| compound | space group | case | theory | remark | ω$_{max}$(Γ) [1/cm] | measured |
|---|---|---|---|---|---|---|
| magnesium iodide MgI$_{2}$ | R$\bar{3}$m | -2.4% biaxial strain in the (0001) plane | vdW-DF | without LO-TO splitting | 282 | - |
| La2YLuO6 | P3m1 | - | MACE-MPA-0 (machine-learned potential) | without LO-TO splitting | 569 | - |
| Sr2HfPbO6 | P4/m | - | MACE-MPA-0 (machine-learned potential) | without LO-TO splitting | 677 | - |
| SbGaS2Te | Imm2 | - | DFT-PBEsol | without LO-TO splitting | 330 | - |
| La2BAlO6 | P4/mmm | - | PET-OMat-S (machine-learned potential) | without LO-TO splitting | 730 | - |
| Al3AsSb2 | P3m1 | -1% biaxial strain in the (10-10) plane | DFT-PBEsol | without LO-TO splitting | 360 | - |
| Cu$_{2}$CN$_{2}$ | I4/mmm | -2.25% biaxial strain in the (100) plane | vdW-DF-cx | without LO-TO splitting | 1959 | - |
| Heusler TiAlRu2 | Fm-3m | - | DFT-PBEsol | without LO-TO splitting | 333 | - |
| ordered RuGe$_{0.75}$Si$_{0.25}$ | R3 | - | PET-OMat-S+D3(BJ) (machine-learned potential) | without LO-TO splitting | 409 | - |
| rock-salt CsBr | Fm-3m | - | DFT-PBE | without LO-TO splitting | 64 | CsBr (Pm-3m): highest zone-centre phonon = 76.39 cm⁻¹ (measured phonon dispersion) |
| NbRu | Pm-3m | on the lattice of HfRu | MACE-MPA-0 (machine-learned potential) | without LO-TO splitting | 42 | - |
| NiPd | P-6m2 | - | DFT-PBEsol | without LO-TO splitting | 262 | - |
| intermetallic HfCu | R$\bar{3}$m | - | PET-OMAD-S (machine-learned potential) | without LO-TO splitting | 192 | - |
| demicheleite-(Br) (BiSBr) | Pnma | -1.5% biaxial strain in the (100) plane | PBE+D3(BJ) | without LO-TO splitting | 288 | unstrained BiSBr (Pnma): highest zone-centre phonon = 286.7 cm⁻¹ (Raman spectroscopy) |
| potassium lithium selenide K$_{5}$LiSe$_{3}$ | P$\bar{6}$2m | - | DFT-PBE | without LO-TO splitting | 378 | - |
| Al4Sb3As | P3m1 | - | DFT-PBE | without LO-TO splitting | 342 | - |
| wurtzite InN | P63mc | +1% biaxial strain in the (11-20) plane | SevenNet-l3i5+D3(BJ) (machine-learned potential) | without LO-TO splitting | 559 | InN (F-43m): highest zone-centre phonon = 457 cm⁻¹ (film, Raman scattering) |
| ordered Sc$_{0.5}$Ga$_{0.5}$N | R$\bar{3}$m | on the lattice of ScInN2 | DFT-r2SCAN | without LO-TO splitting | 544 | - |
| tungsten vanadium sulfide W$_{3}$VS$_{8}$ | Pmm2 | - | GFN1-xTB (tight binding) | without LO-TO splitting | 451 | - |
| GeHf2N4 | Pm | - | MACE-MPA-0 (machine-learned potential) | without LO-TO splitting | 700 | - |
| inverse perovskite Ca$_{3}$PbO | - | at 3 GPa | PET-OMAD-S (machine-learned potential) | without LO-TO splitting | 308 | - |
| gallium telluride GaTe | - | nanosheet | DFT-PBE | without LO-TO splitting | 271 | - |
| hunchunite (Au$_{2}$Pb) | - | +1.6% biaxial strain in the (001) plane, other dimensions held | EAM (force field) | without LO-TO splitting | 113 | - |
| intermetallic RuPdZnPb | P4mm | +1.6% biaxial strain in the (001) plane, other dimensions held | DFT-PBEsol | without LO-TO splitting | 176 | - |
| intermetallic MnFe | P$\bar{6}$m2 | - | DFT (LDA) | without LO-TO splitting | 286 | - |
| γ-Si$_{3}$N$_{4}$ | - | - | DFT-PBEsol | without LO-TO splitting | 953 | Si3N4 (P63/m): highest zone-centre phonon = 1047 cm⁻¹ (Raman) |
| NbZrO4 | P-4m2 | - | MACE-MPA-0 (machine-learned potential) | without LO-TO splitting | 566 | - |
| copper aluminum telluride CuAlTe$_{2}$ | P3m1 | -1% biaxial strain in the (0001) plane | DFT-PBEsol | without LO-TO splitting | 342 | - |
| BiSbTe$_{3}$ | R3m | - | PBE+D3(BJ) | without LO-TO splitting | 158 | BiSbTe3 (alloy, R-3m): highest zone-centre phonon = 155.5 cm⁻¹ (Raman) |
| 1T-RhTe$_{2}$ | - | -2.4% biaxial strain in the (0001) plane | PET-MAD-S 1.6 (machine-learned potential) | without LO-TO splitting | 181 | - |
| AgO$_{4}$I | I$\bar{4}$2m | - | r2SCAN+rVV10 | without LO-TO splitting | 811 | - |
| intermetallic CoAl$_{2}$ | P$\bar{3}$m1 | - | PET-OMat-S (machine-learned potential) | without LO-TO splitting | 344 | - |